Compound  Symmetry  Case  Functional  Computed energy band gap [eV]  experiment
BiTe2Br4  P-1  -  HSE06+D3  1.58  -
NaBiTi2O6  R3  -  HSEsol  3.89  Bi0.5Na0.5TiO3 (rhombohedral perovskite, R3c): band gap 3.3 eV
ScZr3Cu4  P4/mmm  -  DFT (r2SCAN)  0.00  -
Bi2RuScO6  P4/mmm  -  PBEsol+DMFT  0.00  -
Ba3Tb2O5Cl2  I4/mmm  under biaxial strain of -1.2% in the (110) plane  DFT (r2SCAN)  0.96  -
CdGeP2  Amm2  -  rev-vdW-DF2  0.00  CdGeP2 (chalcopyrite, I-42d): band gap 1.72 eV
CrPt4Ni3  I4/mmm  under uniaxial strain of -2.4% in the [001] direction  HISS  0.00  -
KLuO2  P63/mmc  external pressure of 10 GPa  hybrid DFT (HSE06)  5.70  -
Zr4N3  R3m  -  DFT (LDA)  0.00  -
MoIrCu2Al2  Fmm2  -  hybrid DFT (HSE06)  0.00  -
Sc6AlGaO2  Fmmm  under uniaxial strain of -1% in the [010] direction  hybrid DFT (HSE06)  0.00  -
PdSn4  Ccce  uniaxial strain ∥ [100]: +3%, transverse dimensions constant  vdW-DF-C09  0.00  -
Cs2BaF4  I4/mmm  in the unit cell of Cs2SrF4  DFT (r2SCAN)  6.11  -
KCdCO3F  P-6m2  at 6 GPa  HSE06@PBE  4.15  KCdCO3F (P-6m2) at ambient pressure: optical gap 5.46 eV (powder, UV-vis diffuse reflectance)
Nb5Ir  C2/m  -  HISS  0.00  -
WIr2Co  Amm2  -  PBEsol+SOC  0.00  -